Simulation summary

GaAlP2 [P3m1] by revPBE => Debye temperature from elastic constants 462.4 K
TiTaC2 [No. 123] by revPBE => Debye temperature from elastic constants 700.4 K
CrFeNi2 [Pmmm] by MACE-MPA-0 (machine-learned potential) => Debye temperature from elastic constants 522.4 K
HfGeO4 [P-421m] by DFT-PBEsol => Debye temperature from elastic constants 568.7 K
PtSi [No. 59], on the lattice of NiSi by DFT-PBEsol => Debye temperature from elastic constants 448.6 K
wurtzite AlSb by revPBE+D3(BJ) => Debye temperature from elastic constants 287.4 K [experiment: AlSb (F-43m): Debye temperature 292 K (referred to 0 K)]
calcite-type VBO3 [R-3c] by DFT-PBE => Debye temperature from elastic constants 769.7 K
InGaAlN3 [No. 156] by DFT-PBE => Debye temperature from elastic constants 635.9 K
LuTaO4 [No. 4] by DFT-PBEsol => Debye temperature from elastic constants 443.2 K
CuCoAl2 [No. 123] by DFT (LDA) => Debye temperature from elastic constants 527.9 K
HfAl [No. 123] by DFT-r2SCAN => Debye temperature from elastic constants 346.3 K
BC8 Si by DFT-PBEsol (remark: doubtful) => Debye temperature from elastic constants 609.6 K [experiment: Debye temperature 517 K (polycrystal, calorimetric, low-temperature heat capacity)]
ordered Sc0.75In0.25N [No. 65] by DFT-PBEsol => Debye temperature from elastic constants 727.2 K
NiAg4 [No. 12] by EAM (force field) => Debye temperature from elastic constants 251.8 K
ordered PdGe0.5Si0.5 [No. 123] by DFT-PBE => Debye temperature from elastic constants 218.6 K
ordered Ti0.5Zr0.5N [No. 123] by DFT-PBEsol => Debye temperature from elastic constants 781.9 K
wurtzite LiBr [No. 186] by PET-OMAD-S+D3(BJ) (machine-learned potential) => Debye temperature from elastic constants 147.4 K [experiment: LiBr (Fm-3m): Debye temperature 340 K]
Ge5SiN8 [I-4] by DFT-PBEsol => Debye temperature from elastic constants 660.3 K
CuPt-ordered InGaAs2 [R3m] by DFT (LDA) (remark: doubtful) => Debye temperature from elastic constants 279.0 K
ordered Ge0.5Sn0.5O2 [No. 65] by DFT-PBE => Debye temperature from elastic constants 585.8 K
CoPtAl2 [No. 225] by DFT-PBE => Debye temperature from elastic constants 398.5 K
TaSiC2 [No. 156] by DFT-PBEsol => Debye temperature from elastic constants 512.8 K
ordered AlAs0.5Sb0.5 [No. 156] by DFT-r2SCAN => Debye temperature from elastic constants 337.5 K
LiZnPTe4 [No. 82] by DFT-PBEsol => Debye temperature from elastic constants 137.7 K
LiRuPb2 [No. 225] by DFT-PBEsol => Debye temperature from elastic constants 156.5 K
Al2AsBi [No. 115] by DFT-r2SCAN => Debye temperature from elastic constants 282.1 K
B4N3P [No. 38] by GFN1-xTB (tight binding) => Debye temperature from elastic constants 1421 K
YInB2N4 [No. 8] by DFT-PBE => Debye temperature from elastic constants 381.0 K
Pt3Fe [No. 221], on the lattice of Ni3Fe by DFT-PBE => Debye temperature from elastic constants 506.1 K
Al3PAs2 [No. 44] by GFN1-xTB (tight binding) => Debye temperature from elastic constants 367.4 K
CoAs [No. 186] by DFT-r2SCAN (remark: doubtful) => Debye temperature from elastic constants 305.9 K [experiment: CoAs (orthorhombic MnP-type, Pnma): Debye temperature 397 K (single crystal, calorimetric, heat capacity)]
ordered In0.5Ga0.5N [No. 115] by DFT-PBEsol => Debye temperature from elastic constants 466.6 K